DFT results

formula; space group; system; theory; remark; result; experimental value
NbPtS2Se2; P3m1; -; DFT-PBEsol; -; calculated bandgap energy 0.00 eV; -
Pd-Ag-Sn compound Pd3Ag3Sn2; Pmm2; +1% biaxial strain in the (001) plane; DFT-PBE; -; "first-shell Sn bond distance (max.) 3.017 angstrom; out-of-plane strain normal to (001) -1.321 %"; -
ordered Si2.5Ge0.5N4; Pm; -; DFT-r2SCAN; -; "minimum first-shell coordination distance d_min of Ge 1.798 angstrom; first-shell Ge bond distance (max.) 1.830 angstrom"; -
NbSe2; -; sheet; DFT-r2SCAN; -; lowest optical phonon frequency at Γ (imaginary shown as negative) 128.5 cm-1; -
Ni; I4/mmm; -; DFT-PBE; -; maximum local spin moment 0.149 μ_B; Ni (Fm-3m): ordered moment 0.62 μB (for Ni, neutron scattering)
HfTi2VO8; Cm; -; DFT-PBE; doubtful: the gap is so narrow that the bands may be inverted; directionally averaged hole effective mass (harmonic mean) 2.217 m_e; -
AgSbPCl; Amm2; at 1.5 GPa; DFT (LDA); -; calculated bandgap energy 0.00 eV; -
Hf8C3N3; C2/m; -2% biaxial strain in the (001) plane; DFT-PBEsol; -; V/N 13.1 A^3/atom; -
ordered In0.5Ga0.5P0.5As0.5; R3m; -; DFT-PBEsol; -; V/N 24.1 A^3/atom; -
bismuth iron aluminum oxide (Bi2FeAlO6); R3; +2.4% biaxial strain in the (11-20) plane, other dimensions held; DFT-PBE; -; "⟨d_NN⟩ 2.001 angstrom; minimum first-shell coordination distance d_min of Fe 1.966 angstrom; first-shell Fe bond distance (max.) 2.307 angstrom"; -
Mg4SnSiO8; F-43m; -2.4% biaxial strain in the (001) plane; rigid-ion Morse (force field); -; V/N 10.6 A^3/atom; -
GaBSb2; P3m1; -; RPBE; -; V/N 24.4 A^3/atom; -